hybrid DFT (HSE06) run on orthorhombic tungsten trioxide (space group Pbcn) finished: calculated smallest direct gap = 2.788 eV; vs experiment: WO3 (P21/c): smallest direct gap = 3.5 eV (direct optical gap, photoelectrochemical)
HSE06+D3 run on Bi4Te4SeS (space group P2/m), -1.5% strain applied along the [010] axis finished: calculated smallest direct gap = 0.772 eV, energy relative to the unstrained cell = 1.481 meV/atom, uniaxial stress, positive in tension = -0.974 GPa
PBE0 run on orthorhombic mercuric oxide finished: calculated smallest direct gap = 3.326 eV
HSE06+D3(BJ) run on cyclododecasulfur (sulfur), biaxially strained by +2.4% in the (010) plane finished: calculated smallest direct gap = 3.392 eV
hybrid DFT (HSE06) run on vanadium manganese cobalt germanide (V2Mn3CoGe2) (space group R3m) (remark: doubtful) finished: calculated smallest direct gap = 1.204 eV
DFT (PBEsol) run on Ag2Cu2AlInGa2Se4Te4 (space group C2), +1% biaxial strain in the (100) plane finished: calculated smallest direct gap = 0.171 eV
PBEsol0 run on cesium barium iodide (CsBaI3) (space group Cmcm) finished: calculated smallest direct gap = 5.492 eV
DFT (LDA) run on In2O3 (space group Cmc21) finished: calculated smallest direct gap = 1.080 eV; vs experiment: In2O3 (Ia-3): optical gap = 3.7 eV (roughly, the onset of strong absorption, above a weak onset, at an unstated temperature)
hybrid DFT (HSE06) run on In2Ga2Se3S (space group Fmm2) finished: calculated smallest direct gap = 0.364 eV
hybrid DFT (HSE06) run on Pb2ZnS2Se (space group Cmc21) finished: calculated smallest direct gap = 2.244 eV
rVV10 run on C10H12O8 (space group P-1), under 4.5 GPa finished: calculated smallest direct gap = 2.790 eV
hybrid DFT (HSE06) run on cesium indium fluoride (Cs3InF6) (space group I4/mmm) finished: calculated smallest direct gap = 7.305 eV, median energy of the optical transitions = 15.27 eV
hybrid DFT (HSE06) run on Zn2STe (space group R3m) finished: calculated smallest direct gap = 1.264 eV
HSE06+D3(BJ) run on IrSeBr (space group Pmmn), at 1 GPa finished: calculated smallest direct gap = 0.702 eV
hybrid DFT (HSE06) run on RbO3I (space group R3m) finished: calculated smallest direct gap = 3.930 eV; vs experiment: optical gap = 4.0 eV (at an unstated temperature)
DD-r²SCANH+SOC run on CGa4I6O (space group R3m), at 1 GPa finished: calculated smallest direct gap = 2.576 eV